Simulation summary

DFT (PBEsol) predicts that tetragonal Al5Co2Mn (space group I4/mmm, No. 139) has a cell volume per atom of 12.7 Å^3/atom. SevenNet-0+D3(BJ) (machine-learned potential) predicts that cytosine monohydrate (C4H7N3O2) (space group P21/c, No. 14) has a cell volume per atom of 8.9 Å^3/atom. In the lab, it shows a volume of 8.77 Å³/atom (97 K, diffraction). rVV10 gives triclinic Si6H16O4P2 (space group P-1, No. 2) a cell volume per atom of 13.0 Å^3/atom. r2SCAN+rVV10 gives r-BN (space group R3m, No. 160) (under 6 GPa pressure) a cell volume per atom of 7.9 Å^3/atom. Experiment gives BN (F-43m) at ambient pressure a volume of 5.91 Å³/atom (diffraction).